{"compound": "Hf2Zr", "space_group": "Immm", "method": "r2SCAN", "atomic volume [Å^3/atom]": 22.4}
{"compound": "Rb2P3", "space_group": "Fmmm", "measured": "volume = 31.77 Å³/atom (diffraction)", "method": "PBE", "atomic volume [Å^3/atom]": 33.1}
{"compound": "Th2Al", "space_group": "I4/mcm", "method": "r2SCAN", "heat of formation [eV per atom]": -0.26}
{"compound": "CsCaZrF7", "space_group": "Cmcm", "method": "r2SCAN", "D_calc [g/cm³]": 3.89, "decomposition energy (negative if stable) [meV per atom]": -8, "atomization energy per atom [eV per atom]": 5.43}
{"compound": "LiSn", "space_group": "P2/m", "method": "r2SCAN", "D_calc [g/cm³]": 5.07, "decomposition energy (negative if stable) [meV per atom]": -19, "atomization energy per atom [eV per atom]": 2.75, "density of states at the Fermi level [per eV per atom]": 0.26}
{"compound": "LiCoAsO4", "space_group": "Cmcm", "method": "r²SCAN+U", "D_calc [g/cm³]": 4.57, "decomposition energy (negative if stable) [meV per atom]": 0}
{"compound": "FeCrBr4", "space_group": "Fdd2", "method": "r²SCAN+U+rVV10", "current spin polarization along the optimal direction [%]": 0.0, "max. AM spin splitting [eV]": 0.00, "average altermagnetic spin splitting [eV]": 0.000, "altermagnetic (AM) stabilisation energy ΔE = min(E_non-AM) − min(E_AM) [meV per magnetic atom]": -7.0}
{"compound": "BaVO3", "space_group": "Cmc21", "method": "r²SCAN+U+rVV10", "remark": "the magnetic order is undecided", "total magnetic moment per atom [μ_B/atom]": 0.20}
{"compound": "AgCrO4", "space_group": "C2/c", "method": "r²SCAN+U", "D_calc [g/cm³]": 3.81, "decomposition energy (negative if stable) [meV per atom]": 66}
{"compound": "CsGaCl4", "space_group": "I-4", "measured": "CsGaCl4 (Pnma): volume = 32.73 Å³/atom (diffraction)", "method": "r²SCAN+rVV10", "atomic volume [Å^3/atom]": 29.3}
{"compound": "Ba4MnNbO8", "space_group": "Cmmm", "method": "r²SCAN+U", "heat of formation [eV per atom]": -3.00}
{"compound": "Ba2GdWO6", "space_group": "R-3", "method": "r²SCAN+U", "remark": "the magnetic order is undecided", "maximum on-site magnetic moment [Bohr magnetons]": 6.82, "magnetic polarization J [T]": 0.46, "energetic preference for ferromagnetism over the lowest-lying alternative ordering [meV per magnetic atom]": -1}